First-principles data

the 180° domain wall on (10-10) in R3c LiNbO3, the X wall, at -3% biaxial strain across the polar axis / r²SCAN+rVV10 (remark: not checked against measurements) / calculated energy band gap (of a single domain, on the supercell's k-mesh): 4.02 eV / calculated energy band gap (with the walls, on the supercell's k-mesh): 3.25 eV / ΔEv (relative to single domain): 0.19 eV / CBM relative to the single-domain CBM: -0.58 eV
Ca-V co-doped wurtzite AlN with 8.33% Ca and 4.17% V on the cation sites, zero external stress, random alloy modelled by one Al42Ca4V2N48 SQS / r²SCAN+rVV10 (remark: the same calculation in HSE06 missed its lab check) / calculated energy band gap (counting any defect levels): 1.39 eV
monoclinic Hf0.5Zr0.5O2, space group P21/c, with Ga on 9.38% and V on 9.38% of cation sites, zero external stress, random alloy modelled by one Hf13Zr13Ga3V3O64 SQS / hybrid DFT (HSE06) (remark: not checked against measurements) / calculated energy band gap (counting any defect levels): 3.69 eV
NdInO3 perovskite / DFT (PBEsol) (remark: this method missed its lab check; 4f levels left out) / calculated energy band gap: 2.77 eV [experiment: optical gap = 4.13 eV (powder, diffuse reflectance)]
180° domain wall on the (21-30) plane in wurtzite GaP, IDB* wall with one kink per 2.5 unit cells, moving by kink propagation, +3% biaxial strain in the basal plane / r²SCAN+rVV10 (remark: not checked against measurements; small changes of the gap are unreliable) / calculated energy band gap (of a single domain, on the supercell's k-mesh): 1.17 eV / calculated energy band gap (with the walls, on the supercell's k-mesh): 1.12 eV / ΔEv (relative to single domain): 0.04 eV / CBM relative to the single-domain CBM: -0.01 eV
8-formula-unit anatase TiO2 cell containing 1 Be_Ti and 1 oxygen vacancy (V_O), most stable configuration found, fully relaxed cell, P1 symmetry / DD-PBE0 on r²SCAN+rVV10 geometries (remark: not checked against measurements) / calculated energy band gap: 4.20 eV
polar orthorhombic (Pca21) ZrO2 with Si on 3.12% of the cation sites and uncompensated vacancies on 3.12% of the O sites, stress-free, one quasi-random Zr31SiO62 cell / DFT (PBEsol) (remark: not checked against measurements) / calculated energy band gap (counting any defect levels): 0.92 eV
polar Pca2₁ HfO2 containing Al on 6.25% of cation sites together with compensating O-site vacancies on 1.56% of O sites, zero external stress, random alloy modelled by one Hf30Al2O63 SQS / HSE06 on r²SCAN+rVV10 geometries (remark: not checked against measurements) / calculated energy band gap (counting any defect levels): 5.40 eV
LaScO3 crystallized in a perovskite lattice, (001) epilayer with +2% biaxial strain, sp. gr. P21/m / DD-PBE0 on r²SCAN+rVV10 geometries (remark: not checked against measurements) / calculated energy band gap: 6.01 eV
wurtzite Al0.67Sc0.33N with B on 8.33% of the cation sites, (0001) film at -3% biaxial strain, one quasi-random Al28Sc16B4N48 cell, uniform polarization reversal through the layered hexagonal structure / HSE06 on r²SCAN+rVV10 geometries / calculated energy band gap (at the transition state): 3.00 eV
polar orthorhombic (Pca21) Hf0.5Zr0.5O2 with Ge on 6.25% of the cation sites, (111) film at -1% biaxial strain, one quasi-random Hf15Zr15Ge2O64 cell, uniform polarization reversal with oxygen crossing the cation planes, through Pbcm / HSE06 on r²SCAN+rVV10 geometries / calculated energy band gap (at the transition state): 5.26 eV
P21/c-ZrO2, coherent with the (011) plane of the polar phase at 0% biaxial strain, in its own most stable orientation / HSE06 on r²SCAN+rVV10 geometries (remark: not checked against measurements) / calculated energy band gap: 5.52 eV
wurtzite Ga0.75Sc0.25N with O on 6.25% of the anion sites and compensating vacancies on 2.08% of the cation sites, stress-free, one quasi-random Ga35Sc12N45O3 cell, lowest unconstrained path found for polarization reversal in 48 formula units / HSE06 on r²SCAN+rVV10 geometries / calculated energy band gap (at the transition state): 3.03 eV
O-deficient, Y-doped monoclinic ZrO2 (P21/c), 6.25% of cation sites holding Y and 1.56% of O sites empty for charge neutrality, epitaxially strained to the (001) plane of the polar phase at -2% biaxial strain, in its own lowest-energy orientation, single Zr30Y2O63 SQS / r²SCAN+rVV10 (remark: not checked against measurements) / calculated energy band gap (counting any defect levels): 4.06 eV
anatase TiO2 co-doped with 1 La on Ti and 1 F on O sites per 8 formula units, lowest-energy configuration found, relaxed to zero stress, space group Cm / DD-PBE0 on r²SCAN+rVV10 geometries (remark: not checked against measurements; functionals give different space groups) / calculated energy band gap: 3.74 eV
TiO2 in its rutile form, I-4 film, (001) orientation, in-plane lattice interpolated 50% from unstrained toward MoO2 / HSE06 on r²SCAN+rVV10 geometries (remark: not checked against measurements) / calculated energy band gap: 3.53 eV
Nd-substituted Pbca ZrO2 (antipolar orthorhombic), Nd/(all cations) = 6.25%, compensating O vacancy site fraction = 1.56%, zero external stress, random alloy modelled by one Zr30Nd2O63 SQS / DFT (PBEsol) (remark: not checked against measurements; 4f levels left out) / calculated energy band gap (counting any defect levels): 3.44 eV
Mg-Si co-doped wurtzite AlN with 4.17% Mg and 4.17% Si on the cation sites, zero external stress, random alloy modelled by one Al44Mg2Si2N48 SQS / DFT (PBEsol) (remark: the same calculation in HSE06 missed its lab check) / calculated energy band gap (counting any defect levels): 3.86 eV
wurtzite GaN with Zn on 16.7% of the cation sites and Si on 16.7% of the cation sites, (0001) film at 0% biaxial strain, one quasi-random Ga32Zn8Si8N48 cell / DFT-LDA (remark: the same calculation in HSE06 missed its lab check) / calculated energy band gap (counting any defect levels): 1.50 eV
ZrO2:Ce (Pca2₁, Ce on 6.25% of cation sites), biaxially strained (-1%) (111) film, single Zr30Ce2O64 SQS, coherent polarization reversal by exchange of the polar and nonpolar spacer layers / HSE06 on r²SCAN+rVV10 geometries / calculated energy band gap (at the transition state): 4.16 eV
polar orthorhombic (Pca21) ZrO2 with Ti on 6.25% of the cation sites, (001) film at -1% biaxial strain, one quasi-random Zr30Ti2O64 cell, uniform polarization reversal with oxygen crossing the cation planes, through Pbcm / HSE06 on r²SCAN+rVV10 geometries / calculated energy band gap (at the transition state): 4.81 eV
antipolar orthorhombic (Pbca) HfO2 with Er on 12.5% of the cation sites and compensating vacancies on 3.12% of the O sites, stress-free, one quasi-random Hf28Er4O62 cell / HSE06 on r²SCAN+rVV10 geometries (remark: not checked against measurements; 4f levels left out) / calculated energy band gap (counting any defect levels): 5.46 eV
rutile TiO2 codoped with 2 Sc_Ti and 2 F_O per 8 f.u., most stable configuration found, fully relaxed cell, P1 symmetry / HSE06 on r²SCAN+rVV10 geometries (remark: not checked against measurements) / calculated energy band gap: 3.90 eV
Ba-substituted perovskite SrZrO3 (4 Ba on Sr sites per 8 formula units), one quasi-random cell, stress-free, space group Pmm2 / DD-PBE0 on r²SCAN+rVV10 geometries (remark: not checked against measurements) / calculated energy band gap: 5.39 eV
O-deficient, Al-doped monoclinic HfO2 (P21/c), 6.25% of cation sites holding Al and 1.56% of O sites empty for charge neutrality, epitaxially strained to the (001) plane of the polar phase at -2% biaxial strain, in its own lowest-energy orientation, single Hf30Al2O63 SQS / HSE06 on r²SCAN+rVV10 geometries (remark: not checked against measurements) / calculated energy band gap (counting any defect levels): 5.56 eV
180° domain wall on the (11-20) plane in wurtzite ZnS, {11-20} inversion domain boundary, biaxially strained by +4% in the plane normal to [0001] / r²SCAN+rVV10 (remark: not checked against measurements; small changes of the gap are unreliable) / calculated energy band gap (of a single domain, on the supercell's k-mesh): 2.47 eV / calculated energy band gap (with the walls, on the supercell's k-mesh): 2.45 eV / ΔEv (relative to single domain): 0.03 eV / CBM relative to the single-domain CBM: 0.01 eV
O-deficient, Cd-doped monoclinic Hf0.5Zr0.5O2 (P21/c), 3.12% of cation sites holding Cd and 1.56% of O sites empty for charge neutrality, zero external stress, random alloy modelled by one Zr16Hf15CdO63 SQS / DFT (PBEsol) (remark: not checked against measurements) / calculated energy band gap (counting any defect levels): 3.56 eV
O-deficient, Nd-doped monoclinic ZrO2 (P21/c), 12.5% of cation sites holding Nd and 3.12% of O sites empty for charge neutrality, zero external stress, random alloy modelled by one Zr28Nd4O62 SQS / HSE06 on r²SCAN+rVV10 geometries (remark: not checked against measurements; 4f levels left out) / calculated energy band gap (counting any defect levels): 5.11 eV
anatase TiO2 with 2 Ga for Ti and 1 Mo for Ti in 8 formula units, lowest arrangement found, stress-free, space group Cm / DD-PBE0 on r²SCAN+rVV10 geometries (remark: not checked against measurements) / calculated energy band gap: 3.68 eV
TiO2 in its rutile form, (110) film clamped to the lattice of SnO2, space group Ima2 / DD-PBE0 on r²SCAN+rVV10 geometries (remark: not checked against measurements) / calculated energy band gap: 3.40 eV
GdAlO3 ilmenite, unstressed R-3 structure / HSE06 on r²SCAN+rVV10 geometries (remark: not checked against measurements; the ilmenite-type cell's phonons weren't tested; 4f levels left out) / calculated energy band gap: 6.24 eV
O-deficient, Ba-doped monoclinic Hf0.25Zr0.75O2 (P21/c), 6.25% of cation sites holding Ba and 3.12% of O sites empty for charge neutrality, zero external stress, random alloy modelled by one Zr23Hf7Ba2O62 SQS / DFT (r2SCAN) (remark: not checked against measurements) / calculated energy band gap (counting any defect levels): 4.22 eV